{"formula": "NiSi2", "sg": "Fm-3m", "case": "-3% uniaxial strain along [001]", "xc": "DFT (r2SCAN)", "remark": "without LO-TO splitting", "highest phonon wavenumber at q = 0 (without LO–TO splitting) [cm-1]": 373}
{"formula": "Ti2Cr2AlN3", "sg": "P63mc", "case": "-4.5% biaxial strain in the (0001) plane, other dimensions held", "xc": "MACE-MPA-0 (machine-learned potential)", "strain energy [meV/atom]": 67.11, "half-trace of the in-plane stress tensor (compression negative) [GPa]": -26.16}
{"formula": "ZrTi2VSi8", "sg": "Pmm2", "xc": "WC", "remark": "doubtful: it includes the strain energy of another functional's geometry", "formation energy per atom [eV atom⁻¹]": -0.58}
{"formula": "GeSiC2", "sg": "P-3m1", "xc": "DFT (LDA)", "remark": "doubtful: it includes the strain energy of another functional's geometry", "formation energy per atom [eV atom⁻¹]": 0.56}
{"formula": "PdSi", "sg": "P213", "xc": "PET-OMAD-S (machine-learned potential)", "formation energy per atom [eV atom⁻¹]": -0.49, "expt.": "PdSi (Pnma): formation enthalpy = -57.8 kJ/mol"}
{"formula": "AlB5N6", "sg": "Cm", "xc": "MACE-MPA-0 (machine-learned potential)", "cell volume per atom [Å³ per atom]": 6.6}
{"formula": "ZrTi7N8", "sg": "P2/m", "case": "+3.6% uniaxial strain along [001]", "xc": "DFT (PBEsol)", "first-shell N bond distance (max.) [Å]": 2.227, "average lateral strain [%]": -0.894}
{"formula": "Ga3AlP2Sb2", "sg": "Amm2", "xc": "DFT (PBE)", "isotropic shear modulus μ (Hill approximation) [GPa]": 36.58, "isotropic Young's modulus in the Voigt–Reuss–Hill (VRH) scheme [GPa]": 90.74, "polycrystalline Poisson's ratio ν (Hill average)": 0.240, "empirically estimated Vickers hardness [GPa]": 5.524, "polycrystalline longitudinal elastic wave velocity v_l [km/s]": 4.896, "shear sound speed (polycrystalline) [km/s]": 2.863}
{"formula": "Si3C2Ge", "sg": "P3m1", "xc": "MACE-MPA-0 (machine-learned potential)", "C44 [GPa]": 10.37}
{"formula": "Fe6PtAu", "sg": "P4/mmm", "xc": "DFT (PBEsol)", "remark": "without LO-TO splitting", "highest phonon wavenumber at q = 0 (without LO–TO splitting) [cm-1]": 277}
{"formula": "TaNb4CrN6", "sg": "P3m1", "case": "+1.6% uniaxial strain along [11-20]", "xc": "DFT (PBEsol)", "cell volume per atom [Å³ per atom]": 10.3}
{"formula": "FeI2", "sg": "P-3m1", "case": "+1% uniaxial strain along [11-20]", "xc": "rev-vdW-DF2", "density of states N(E) averaged over approximately E_F ± 0.4 eV [states/eV per atom]": 1.056, "highest spin moment of any atom [μB]": 3.341, "strain energy [meV/atom]": 0.528, "uniaxial stress σ (positive in tension) [GPa]": 0.489, "expt.": "unstrained FeI2 (P-3m1): ordered moment = 3.7 μB (for Fe)"}